Calculated properties

rhombohedral Al$_{3}$GaS$_{6}$ (#146), (0001) biaxial strain, ε = -0.8%; DFT (PBE); strain energy 1.575 meV atom⁻¹; average in-plane normal stress (+ tensile, − compressive) -1.683 GPa
antifluorite K$_{2}$Se; GW (G0W0@PBE); calculated E$_{g}$^dir 3.957 eV
rhombohedral As$_{4}$Ga$_{5}$P (#160), (0001) biaxial strain, ε = +1%; DFT (PBE) (remark: doubtful: the gap is so narrow that the bands may be inverted); effective mass of electrons 0.02 mₑ
half-Heusler CoSbTi, uniaxial strain ε = +1.2% along [110]; GW (G0W0@PBE); calculated band-gap energy 1.39 eV
monoclinic B$_{2}$Co$_{2}$FeNi (#8), (010) plane strained biaxially by +2%, remaining dimensions unchanged; PET-OMat-S (machine-learned potential); strain energy 12.12 meV atom⁻¹; average in-plane normal stress (+ tensile, − compressive) 10.49 GPa
tetragonal Co$_{6}$TaW (#123), (001) biaxial strain, ε = +1.6%; DFT (r2SCAN); electronic DOS in a window of about ±0.2 eV centered on the Fermi energy 0.878 states/eV per atom; strain energy 7.742 meV atom⁻¹; average in-plane normal stress (+ tensile, − compressive) 6.759 GPa
Ga5AlP2As4 (R3), at 4 GPa; DFT (PBEsol); lattice parameter along the a axis 6.711 Å; c-axis lattice parameter 19.19 Å; ρ$_{calc}$ 4.907 g/cm3; average nearest-neighbor distance 2.359 Å; shortest Ga–neighbor distance in the first coordination shell 2.333 Å; longest Ga–X distance (X = first-shell neighbor) 2.423 Å
monoclinic Ge$_{2}$SSe$_{7}$Sn$_{2}$ (#8), uniaxial strain ε = +2% along [001]; PET-MAD-S 1.6+D3(BJ) (machine-learned potential); atomic volume 24.3 Å3/atom
monoclinic Ge$_{3}$O$_{8}$Si (#5), (010) biaxial strain, ε = +0.8%; DFT (PBE); static dielectric constant κ 5.2
hexagonal NTa (#194); RPBE; calculated band-gap energy 0.00 eV [expt.: NTa (ε, hexagonal B35): band gap = 0 eV (a metal, no gap)]
orthorhombic AsGaIn$_{3}$P$_{3}$ (#25), at the lattice parameters of In$_{3}$GaP$_{3}$Sb; DFT (PBEsol) (remark: doubtful: the gap is so narrow that the bands may be crossed or inverted); calculated band-gap energy 0.09 eV
hexagonal Al$_{3}$Li (#194); DFT (r2SCAN) (remark: doubtful); electronic DOS in a window of about ±0.2 eV centered on the Fermi energy 0.334 states/eV per atom
BaCuCoAs2 (I-4m2), -2% biaxial strain in the (001) plane; MACE-MPA-0 (machine-learned potential); strain energy 3.273 meV atom⁻¹; average in-plane normal stress (+ tensile, − compressive) -1.263 GPa
MoSSe, two-dimensional (2D) nanosheet, -2% in-plane biaxial strain; GFN1-xTB (tight binding) (remark: without LO-TO splitting); top zone-centre optical mode 384 cm⁻¹
trigonal Se$_{4}$SnV (#164), uniaxial strain ε = +2% along [11$\bar{2}$0]; PBE+D3(BJ); atomic volume 22.6 Å3/atom
trigonal NbS$_{2}$Se$_{6}$Sn$_{3}$ (#156); DFT (r2SCAN) (remark: doubtful: it includes the strain energy of another functional's geometry); E$_{form}$ -0.54 eV/atom
cuprite Cu$_{2}$O, uniaxial strain ε = +1.5% along [111]; DFT (PBEsol) (remark: without LO-TO splitting); top zone-centre optical mode 665 cm⁻¹ [expt.: unstrained Cu2O (cuprite, Pn-3m): highest zone-centre phonon = 605 cm⁻¹ (single crystal, infrared reflectance with Kramers-Kronig transformation)]
tetragonal Mg$_{2}$PdZn (#123), uniaxial strain ε = +1% along [001]; revPBE (remark: doubtful); mean Fermi velocity ⟨v$_{F}$⟩ 9.536 10⁵ m/s
3R-MoSe$_{2}$, (0001) biaxial strain, ε = +1.5%; r2SCAN0; calculated E$_{g}$^dir 2.515 eV [expt.: unstrained MoSe2 (P63/mmc): smallest direct gap = 1.57 eV (300 K, A exciton transition energy, exciton binding not added)]
zinc-blende GaP (F-43m), -2% uniaxial strain along [110]; DFT (PBEsol); hole effective mass (harmonic mean over directions) 0.218 mₑ; strain energy 3.594 meV atom⁻¹; tension-positive uniaxial stress -2.882 GPa [expt.: unstrained GaP (F-43m): hole mass = 0.6 m_e (single value)]
GeSb$_{2}$SeTe$_{3}$, two-dimensional (2D) nanosheet, +2% in-plane biaxial strain; optB88-vdW (remark: doubtful); ionization energy 4.89 eV
cubic Cr$_{3}$MgNi$_{4}$O$_{12}$ (#204); PBE+U; lattice parameter along the a axis 7.318 Å
TiS2 (P-3m1), on the lattice of HfS2; PBE+D3(BJ); average nearest-neighbor distance 2.471 Å; average distance from the Ti site to its 6 nearest neighbors 2.471 Å
rhombohedral Ir$_{3}$O$_{6}$V (#146); CHGNet 0.3.0 (machine-learned potential); C$_{44}$ 66.08 GPa; Poisson's ratio from the Hill-averaged bulk and shear moduli 0.401; polycrystalline longitudinal sound velocity 4.629 km/s; speed of sound (shear waves, polycrystal) 1.885 km/s; elastic Debye temperature θ$_{D}$ 286.3 K
NbW2CN2 (P-6m2); DFT (PBE); electronic DOS in a window of about ±0.2 eV centered on the Fermi energy 0.297 states/eV per atom
tetragonal MoO$_{6}$W (#85), (001) biaxial strain, ε = +0.5%; SevenNet-l3i5 (machine-learned potential); atomic volume 14.5 Å3/atom
cubic HfO$_{6}$PbSrTi (#216); DFT (PBE); frequency of the lowest Γ-point optical mode (negative values denote imaginary frequencies) -120.4 cm⁻¹; ⟨ε$_{∞}$⟩ 6.270
HfO2 (P-3m1), +1.8% shear strain between [11-20] and [0001]; PBE+D3(BJ); frequency of the lowest Γ-point optical mode (negative values denote imaginary frequencies) 279.7 cm⁻¹; ⟨ε$_{∞}$⟩ 4.031; static refractive index n(0) averaged over directions 2.008 [expt.: unstrained HfO2 (phase not stated): electronic permittivity = 4 (from refractive index squared), refractive index = 1.95 (infrared)]
hexagonal BaIn$_{2}$PSb (#186); HSE06+D3(BJ) (remark: doubtful: the step to a band edge, which was taken from another method's bands, may not hold here); calculated E$_{g}$^dir 0.361 eV
hexagonal AsHoNi (#194); DFT (PBE); lattice parameter along the a axis 4.053 Å; c-axis lattice parameter 15.21 Å
ilmenite MgO$_{3}$Sn, (0001) biaxial strain, ε = -0.5%; SevenNet-0+D3(BJ) (machine-learned potential); strain energy 0.548 meV atom⁻¹; average in-plane normal stress (+ tensile, − compressive) -1.542 GPa
chalcopyrite As$_{2}$BeSn, uniaxial strain ε = +0.5% along [110]; DFT (PBEsol); lattice parameter along the a axis 5.593 Å; c-axis lattice parameter 11.23 Å; ρ$_{calc}$ 5.249 g/cm3; average nearest-neighbor distance 2.347 Å; shortest As–neighbor distance in the first coordination shell 2.257 Å; longest As–X distance (X = first-shell neighbor) 2.261 Å